First-principles data

ZrAs₂O₆F₂ (P3̄m1, #164) was studied in rVV10 (remark: without LO-TO splitting), where its highest optical phonon frequency at Γ equals 951 1/cm.
Measurements on N2 (Pa-3) at ambient pressure find a highest zone-centre phonon of 2328 cm⁻¹ (Raman). N (P6₃/mmc, #194) (P = 0.5 GPa) was studied in MACE-MPA-0+D3(BJ) (machine-learned potential) (remark: without LO-TO splitting), where its highest optical phonon frequency at Γ equals 2428 1/cm.